Ca2Rh3Pt2B4 (Fmmm), lattice fixed to that of Ca2Rh3Co2B4 by r2SCAN -> mean nearest-neighbour distance 2.217 Å, mean bond length between the Pt site and its 4 nearest neighbours 2.086 Å
MoSeTe (R3m), biaxially strained by +3% in the (0001) plane by rev-vdW-DF2 -> mean atomic volume 24 A^3/atom
AgCuAl4 (P4/mmm) by r2SCAN -> lowest q = 0 optical phonon frequency ν_opt (minus sign if imaginary) 131.8 1/cm
Pb5C2Ge3 (Cm) by LDA -> formation energy from the elements 0.8 eV atom⁻¹
AuCu2In (I-4m2) by PBEsol (remark: without LO-TO splitting) -> highest-frequency Γ mode without LO–TO splitting 180 1/cm
GeZr2O6 (Cm), lattice fixed to that of HfZr2O6 by PBEsol -> lowest q = 0 optical phonon frequency ν_opt (minus sign if imaginary) -106.5 1/cm, mean electronic dielectric constant ε∞ 4.814, n∞ (orientational average) 2.194
Sb5AlN3P3 (P3m1), lattice fixed to that of In5AlN3P3 by PBEsol (remark: without LO-TO splitting) -> highest-frequency Γ mode without LO–TO splitting 660 1/cm
Ge (R-3m) by MACE-MPA-0 (machine-learned potential) (remark: doubtful) -> mean atomic volume 20 A^3/atom [experiment: Ge (Fd-3m): volume 22.63 Å³/atom (diffraction)]
Ga3AlAs4 (Amm2) by DD-RSH-CAM -> calculated band gap 1.7 eV [experiment: Ga0.75Al0.25As (alloy, F-43m): band gap 1.81 eV (film, 300 K, direct, reflectivity)]
NdInOSe2 (P4/nmm) by HSE06 -> magnetic moment 0.6 Bohr magnetons per atom
MgPb2I6 (C2/m) by HSE06+D3(BJ) -> bulk modulus B 18 GPa
In2Al5P4As3 (R3m) by r2SCAN -> formation energy from the elements -0.6 eV atom⁻¹
InGaZnO4 (R3m), uniaxial strain ∥ [1-100]: -0.75% by r2SCAN -> unit cell dimension a 3.295 Å, lattice parameter c 25.82 Å, calculated density 6.410 g cm⁻³, mean nearest-neighbour distance 1.979 Å, min. O–1NN distance 1.905 Å, maximum first-shell bond length around oxygen 2.193 Å [experiment: InGaZnO4 (amorphous): density 5.9 g/cm³ (film, X-ray reflectivity)]
LaY2LuO6 (P3m1) by vdW-DF2 -> calculated direct gap Eg,dir 4.021 eV
MgMoSe4 (C2/c), biaxially strained by +3% in the (010) plane by LDA -> electronic DOS in a window of about ±0.4 eV centered on the Fermi energy 0.322 states/eV per atom, strain energy Es 9.660 meV/atom, half-trace of the in-plane stress tensor (compression negative) 2.179 GPa
Mn2B (I4/mcm) by MS1 -> electronic DOS in a window of about ±0.2 eV centered on the Fermi energy 0.772 states/eV per atom
Y2Mn3NiGe4 (C222) by PBEsol -> electronic DOS in a window of about ±0.4 eV centered on the Fermi energy 0.689 states/eV per atom, spin polarisation in the vicinity of the Fermi level -9.42 %, Hill-averaged shear modulus GH 63.02 GPa, Hill-averaged Young's modulus 161.8 GPa, highest zone-center phonon frequency of the computed cell 316.1 1/cm, max. atomic spin moment ms 2.276 μ_B
Sr3Al2As3P (C2) by BEEF-vdW -> calculated direct gap Eg,dir 1.384 eV
LiInS2 (P3m1) by HSE06 -> mean atomic volume 20 A^3/atom [experiment: LiInS2 (Pna21): volume 22.43 Å³/atom (diffraction)]
CuSn2 (Fm-3m) by mBEEF (remark: doubtful) -> electronic DOS in a window of about ±0.2 eV centered on the Fermi energy 0.476 states/eV per atom, mean magnitude of the group velocity on the Fermi surface 11.07 10⁵ m/s
MgZn2In2O6 (R3m) by r2SCAN -> calculated band gap 1.6 eV
Sr3Sc2O5Te (P4/mmm) by SevenNet-l3i5 (machine-learned potential) -> Hill-averaged shear modulus GH 35.89 GPa, Hill-averaged Young's modulus 93.63 GPa, C11 145.8 GPa, C12 92.76 GPa, C13 46.15 GPa, C33 95.08 GPa
BaTa2O6 (P-31m) by HSE12s -> calculated direct gap Eg,dir 6.434 eV [experiment: BaTa2O6 (tetragonal, P4/mbm): band gap 3.8 eV]
double perovskite Ba2HoSbO6, biaxially strained by -4.5% in the (001) plane by rVV10+U (remark: not the ground state) -> magnetic moment 0.4 Bohr magnetons per atom